DFT results

rock-salt tantalum carbide, (001) biaxial strain, ε = +1.6%; PBE; density of states within about 0.2 eV of the Fermi energy: 0.332 states/eV per atom; average electron speed at the Fermi level: 9.212 10⁵ m/s; elastic strain energy: 12.61 meV atom⁻¹; mean in-plane stress σ∥ (positive = tensile): 11.66 GPa; Drude plasma energy ħω_p averaged over directions: 8.170 eV; basal-plane Drude plasma energy ħω_p: 8.140 eV; vs measured: unstrained TaC (Fm-3m): plasma energy 7.9 eV (fit to optical phase data)
ZrWAlC [P-6m2]; r2SCAN (remark: doubtful: the k-mesh, or the interpolation on it, may be too coarse); electron-phonon coupling parameter: 1.003